First-principles data

## Sc3IrO6 (scandium iridium oxide) (R-3, #148), -1% biaxial strain in the (0001) plane
DFT (PBEsol) results
calculated minimum direct band gap: 2.053 eV

## LiVSe2 (lithium vanadium selenide) (R3m, #160), +1.5% biaxial strain in the (0001) plane, other dimensions held
DFT-LDA results
calculated minimum direct band gap: 0.760 eV

## CuHg2AlSe4 (copper mercury aluminum selenide) (Cm, #8), +1% uniaxial strain along [001]
hybrid DFT (HSE06) results
calculated minimum direct band gap: 0.605 eV

## tetragonal InTe, +2.4% uniaxial strain along [001]
DFT (r2SCAN) results
remark: doubtful: the gap is so narrow that the bands may be crossed or inverted
calculated minimum direct band gap: 0.332 eV
experiment: unstrained InTe (I4/mcm): band gap = 0.22 eV (polycrystal, optical absorption)

## TeAsI (P2_1/m, #11), +2.4% biaxial strain in the (100) plane, other dimensions held
CAM-B3LYP results
calculated minimum direct band gap: 3.538 eV

## AgAlO2 (silver aluminum oxide) (R-3m, #166), on the lattice of AgGaO2
hybrid DFT (HSE06) results
calculated minimum direct band gap: 4.222 eV

## zinc-blende CdSe (F-43m, #216), +2.25% uniaxial strain along [111], other dimensions held
DD-RSH-CAM results
calculated minimum direct band gap: 1.440 eV
experiment: unstrained CdSe (zincblende, F-43m): band gap = 1.7 eV (300 K)

## SrTa2As2O11 (Cm)
rSCAN results
calculated minimum direct band gap: 3.661 eV